Crystal	Symmetry	Case	Functional	Theoretical band gap E$_g$ [eV]	experiment
AlZnMgCa	F$\bar{4}$3m	-	LDA	0.00	-
NiCoLa$_2$Ca	Pm	-	HSE06	0.00	-
In2Al3GaAs4P2	Cm	at 3 GPa	DD-RSH-CAM	1.52	-
Zn$_2$Ag$_2$ZrSr	P$\bar{3}$m1	-	r2SCAN+SOC	0.00	-
Cd$_2$Mg$_2$CsAs$_3$	P4mm	-	M05-2X	3.74	-
CuLiAuPSe$_4$	I$\bar{4}$	ε_[001] = +1.5%, uniaxial	HSE06	1.43	-
bismuth fluoride	Cmcm	-	rSCAN	5.45	-
Al$_2$CoLaAg	P4/mmm	-	HSE06	0.00	-
SnZr$_2$Mg	P4/mmm	-	revTPSS	0.00	-
NiCoZrSi$_2$	I$\bar{4}$m2	+2% [001] uniaxial strain, lateral dimensions fixed	AM05	0.00	-
SnBeSb$_2$	I$\bar{4}$2d	-	sX-LDA	0.37	-
Sc$_2$ZnGeN$_4$	I$\bar{4}$	with the lattice vectors of ZnSc$_2$SnN$_4$	r²SCAN	2.97	-
LiTe	P-1	-	WC	0.24	-
AlMgBa$_4$	P4/mmm	with the lattice vectors of Ba$_4$MgIn	HISS	0.00	-
GaAlIr$_2$	Fm$\bar{3}$m	-	MS0	0.00	-
SrRaSe$_2$	R$\bar{3}$m	-	HSE06	2.98	-
Al$_3$PSb$_2$	I$\bar{4}$m2	-	r²SCAN	1.19	-
In$_2$IClBr$_4$	P1	-	evGW0@PBEsol	4.09	-
PbLa$_2$SrO$_6$	R$\bar{3}$	with the lattice vectors of SrLa$_2$SnO$_6$	PBEsol0	5.04	-
PtSr$_2$H$_4$	I4/mmm	-	B3PW91	1.91	-
CdAu$_3$Y$_4$	P4/mmm	-	r²SCAN	0.00	-
Zn5S3Te2	C2	-	r²SCAN	2.03	-
InIr$_3$	I4/mmm	-	vdW-DF-cx	0.00	-
Ga$_2$Zn$_2$CaBa	P$\bar{3}$m1	-	PBEsol+D3(BJ)	0.00	-
InLuS$_2$	R3m	with the lattice vectors of LuInSe$_2$	HSE06	1.80	-
W$_4$NbSc	F$\bar{4}$3m	with the lattice vectors of ScZrW$_4$	mBEEF	0.00	-
SnSi5	Cmc21	on the lattice of GeSi5	HSEsol	0.63	-
Bi$_2$MgO$_6$	C2/m	-	HSE06	1.55	Bi2MgO6 (P42/mnm): optical gap 1.61 eV (diffuse reflectance)
wurtzite zinc telluride	-	biaxially strained by +2.4% in the (0001) plane, cell otherwise fixed	evGW0@r2SCAN	2.33	ZnTe (P63mc): band gap 2.3 eV (nanostructure, micro-photoluminescence of single nanowires at room temperature)
Hg$_3$CdTe$_4$	R3m	at p = 1.5 GPa	PBEsol	0.00	-
Ge$_2$TeSe$_4$S$_2$	C2	-	r2SCAN+rVV10	0.00	-
Pt$_3$Ti$_2$ZrSi$_3$	P3m1	biaxially strained by +2% in the (0001) plane, cell otherwise fixed	LDA	0.89	-